Calculated properties

## MnCoPd2Cu8 intermetallic (#107)
MACE-MPA-0 (machine-learned potential) results
remark: without LO-TO splitting
highest zone-center phonon frequency: 230 cm-1

## indium gold aluminum phosphide (InAu2Al2P5) (#20)
SevenNet-0 (machine-learned potential) results
remark: without LO-TO splitting
highest zone-center phonon frequency: 384 cm-1

## Ni2AuIn4 (R-3m)
GGA-PBEsol results
remark: without LO-TO splitting
highest zone-center phonon frequency: 192 cm-1

## Al2FeIr2PdTi2 (#115)
PET-OMat-S (machine-learned potential) results
remark: without LO-TO splitting
highest zone-center phonon frequency: 366 cm-1

## ZnInPS (R3m)
GGA-PBEsol results
remark: without LO-TO splitting
highest zone-center phonon frequency: 343 cm-1

## AlB2-type TaB2 (P6/mmm), +1.2% uniaxial strain along [11-20]
GGA-PBEsol results
remark: without LO-TO splitting
highest zone-center phonon frequency: 808 cm-1

## C16H6N4O4 (#4), under 4.5 GPa pressure
r2SCAN+D3(BJ) results
remark: without LO-TO splitting
highest zone-center phonon frequency: 3351 cm-1

## yttrium tungsten sulfide (Y6WS12) (#148)
PET-OMAD-S (machine-learned potential) results
remark: without LO-TO splitting
highest zone-center phonon frequency: 402 cm-1

## C14H22Cl2Cu2N4O2 (#2)
r2SCAN+D3(BJ) results
remark: without LO-TO splitting
highest zone-center phonon frequency: 3256 cm-1

## Ta3Pt4 intermetallic (#139)
PET-OMAD-S (machine-learned potential) results
remark: without LO-TO splitting
highest zone-center phonon frequency: 186 cm-1

## scandium nitride (Sc2N3) (#164)
DFT-LDA results
remark: doubtful: it relaxed to a cell whose proportions differ from the given one's by over 8%; without LO-TO splitting
highest zone-center phonon frequency: 499 cm-1

## Ni2Au4Cu3Sn3 intermetallic (#156)
PET-OMat-S (machine-learned potential) results
remark: without LO-TO splitting
highest zone-center phonon frequency: 205 cm-1

## bismuth copper oxide (BiCuO2) (#166)
r2SCAN meta-GGA results
remark: without LO-TO splitting
highest zone-center phonon frequency: 628 cm-1

## Zr5FeZn4 intermetallic (#123)
DFT-LDA results
remark: without LO-TO splitting
highest zone-center phonon frequency: 233 cm-1

## sodium thallium mercury antimonide (NaTlHg2Sb2) (#164)
GGA-PBEsol results
remark: without LO-TO splitting
highest zone-center phonon frequency: 137 cm-1

## WRh3 intermetallic (#221)
GGA-PBEsol results
remark: without LO-TO splitting
highest zone-center phonon frequency: 219 cm-1

## indium copper cobalt antimonide (In3Cu2Co2Sb3) (#156)
GGA-PBEsol results
remark: without LO-TO splitting
highest zone-center phonon frequency: 231 cm-1

## Na2BeGeSb2 (P3m1)
GGA-PBEsol results
remark: without LO-TO splitting
highest zone-center phonon frequency: 565 cm-1

## Cs2LiCoI6 (P-3m1)
PET-OMat-S (machine-learned potential) results
remark: without LO-TO splitting
highest zone-center phonon frequency: 237 cm-1

## yttrium gallium lead silicide (YGaPbSi) (#123)
SevenNet-l3i5 (machine-learned potential) results
remark: without LO-TO splitting
highest zone-center phonon frequency: 256 cm-1

## thiourea phase V (CH4N2S), under 1.5 GPa pressure
rVV10 results
remark: without LO-TO splitting
highest zone-center phonon frequency: 3419 cm-1
measured: CH4N2S (Pnma) at ambient pressure: highest zone-centre phonon = 3377 cm⁻¹ (powder, FTIR transmission)

## ruthenium copper oxide (RuCuO3) (#148)
PET-OMat-S (machine-learned potential) results
remark: without LO-TO splitting
highest zone-center phonon frequency: 542 cm-1

## Zr3Ru2Pt intermetallic (#123)
MACE-MPA-0 (machine-learned potential) results
remark: without LO-TO splitting
highest zone-center phonon frequency: 205 cm-1

## BaRhRuSn2 (P4/nmm)
SevenNet-l3i5 (machine-learned potential) results
remark: without LO-TO splitting
highest zone-center phonon frequency: 172 cm-1